Calculated properties

NaCdAs (No. 62), (010) surface plane, 8.9 Å film | HSE06 | calculated direct gap E<sub>g</sub>,dir: 0.682 eV
SrYAuSe<sub>3</sub>, (010) surface slab, about 8 Å thick (on the ordered crystal's own axes) | HISS+SOC | calculated direct gap E<sub>g</sub>,dir: 2.983 eV
Y3Sc2AlN6 (C2/m), (010) surface, 9.8 Å film | HSE06 | calculated direct gap E<sub>g</sub>,dir: 1.879 eV
K<sub>2</sub>Li<sub>2</sub>ThS<sub>4</sub> (No. 12), (010) surface plane, 4.1 Å film | HISS | calculated direct gap E<sub>g</sub>,dir: 4.013 eV
YCuO<sub>3</sub> (No. 57) | HSE06 | calculated direct gap E<sub>g</sub>,dir: 2.922 eV
α-BaCu<sub>2</sub>Se<sub>2</sub>, (001) surface plane, 10.6 Å film | HSE12s | calculated direct gap E<sub>g</sub>,dir: 1.577 eV; vs expt.: BaCu2Se2 (Pnma): optical gap 1.8 eV (roughly, at room temperature, by optical transmission and diffuse reflectance, on a polycrystal)
ordered Cd<sub>0.6</sub>Hg<sub>0.4</sub>S<sub>0.4</sub>Te<sub>0.6</sub> (No. 8) | HSE03 | calculated direct gap E<sub>g</sub>,dir: 0.428 eV
Pb<sub>3</sub>SnS<sub>4</sub> (No. 11), (010) surface plane, 4.1 Å film | HSEsol | calculated direct gap E<sub>g</sub>,dir: 2.300 eV
Cu<sub>2</sub>HgIn<sub>2</sub>S<sub>5</sub> (No. 8), (010) surface plane, 5.9 Å film | PBEsol (remark: doubtful: the gap is so narrow that the bands may be crossed or inverted) | calculated direct gap E<sub>g</sub>,dir: 0.221 eV
UCdO4 (Cmmm) | HSE06 | calculated direct gap E<sub>g</sub>,dir: 3.990 eV
AgHgSI (No. 19) | HSE06 | calculated direct gap E<sub>g</sub>,dir: 2.554 eV
ordered CdSn<sub>0.5</sub>Si<sub>0.5</sub>P<sub>2</sub> (No. 82), (100) surface plane, 8.6 Å film | r²SCAN | calculated direct gap E<sub>g</sub>,dir: 1.188 eV
Cs3H2F (I4/mmm) | HSEsol | calculated direct gap E<sub>g</sub>,dir: 3.484 eV
CaBi2O4 (C2/m), (001) surface, 18.3 Å film | HSE03 | calculated direct gap E<sub>g</sub>,dir: 3.038 eV
SrYAgSSe<sub>2</sub> (No. 63), (110) surface plane, 7.8 Å film | HSE06 | calculated direct gap E<sub>g</sub>,dir: 2.797 eV
ordered PbS<sub>0.5</sub>Se<sub>0.5</sub> (No. 141), (110) surface plane, 8.5 Å film | TASK | calculated direct gap E<sub>g</sub>,dir: 2.294 eV; vs expt.: bulk PbS0.5Se0.5 (alloy, Fm-3m): band gap 0.33 eV (300 K)
SnCl<sub>2</sub> (No. 12), 2D slab, 1 layer | TASK | calculated direct gap E<sub>g</sub>,dir: 3.813 eV; vs expt.: bulk SnCl2 (Pnma): band gap 3.9 eV
RbAgO<sub>2</sub> (No. 63), (100) surface plane, 9.3 Å film | HISS | calculated direct gap E<sub>g</sub>,dir: 3.570 eV
AgCuAl<sub>2</sub>Se<sub>4</sub> (No. 121), (100) surface plane, 8.4 Å film | HSE06 | calculated direct gap E<sub>g</sub>,dir: 1.643 eV
BaHOBr (No. 62) | HSE06 | calculated direct gap E<sub>g</sub>,dir: 5.690 eV
ZrO<sub>2</sub>, (001) surface slab, about 8 Å thick, with S for the outermost O | PBE0@PBE | calculated direct gap E<sub>g</sub>,dir: 3.865 eV
CoAlCl6 (C2), sheet, 3 layers | HSE06 | calculated direct gap E<sub>g</sub>,dir: 3.534 eV
Ca<sub>2</sub>ZnO<sub>3</sub> (No. 71), (100) surface plane, 9.7 Å film | HSE06 | calculated direct gap E<sub>g</sub>,dir: 2.996 eV
Sc<sub>3</sub>BiS<sub>6</sub> (No. 11), (010) surface plane, 3.8 Å film | HSE06 | calculated direct gap E<sub>g</sub>,dir: 3.138 eV